| crystal | space group | system | method | result | experiment |
|---|---|---|---|---|---|
| Rh4Pt5Zn | P4/mmm | (101) surface, 5.4 Å film | BEEF-vdW | electronic DOS in a window of about ±0.2 eV centered on the Fermi energy 1.678 states/eV per atom | - |
| monoclinic Sr₂PdGe₂ | C2/m, monoclinic | - | GGA-PBEsol | electronic DOS in a window of about ±0.4 eV centered on the Fermi energy 0.531 states/eV per atom | - |
| trigonal HfCoAl | P31m, trigonal | ruthenium at the cobalt position (RuCo) (9-fold site), substitution level 1/9 | GGA-PBEsol | substitutional energy 0.0 eV | - |
| Cu3PS4 | P-43m | - | r2SCAN meta-GGA | average volume per atom 17 Å^3/atom | Cu3PS4 (Pmn21): volume 17.52 Å³/atom (diffraction) |
| Sr2Te3Se3 | Cm | - | r2SCAN meta-GGA | heat of formation -1.1 eV atom⁻¹ | - |
| orthorhombic Ca₂PtAu(010) surface | Amm2, orthorhombic | 3.9 Å thick film | HSE06 hybrid DFT | workfunction 2.6 eV | - |
| IrRhZnGa | F-43m | - | DFT-LDA | electronic DOS in a window of about ±0.2 eV centered on the Fermi energy 0.251 states/eV per atom; average electron speed at the Fermi level 8.926 10⁵ m/s | - |
| c-Zr₃N₄ | - | lithium at the zirconium position (LiZr), substitution level 1/12 | B3PW91 | calculated HOMO-LUMO gap 0.000 eV | - |
| monoclinic Pd₅Ge | C2/m, monoclinic | silver at the palladium position (AgPd) (next to 2 Ge and 9 Pd), substitution level 1/30 | GGA-PBEsol | substitutional energy 0.4 eV | - |
| MgLa2Co2 | Immm | (010) surface, 8.6 Å film | rMS-RPBEl | electronic DOS in a window of about ±0.2 eV centered on the Fermi energy 1.067 states/eV per atom | - |
| tetragonal Ge₂C(110) surface | I4₁/amd, tetragonal | 11.0 Å thick film | r2SCAN+rVV10 | workfunction 5.2 eV | - |
| rhombohedral MgCN₂ | R3̄m, rhombohedral | tantalum at the magnesium position (TaMg), substitution level 1/16 | DFT-LDA | net spin magnetization integrated over the cell 3 μB; maximum local spin moment 1.771 μB | - |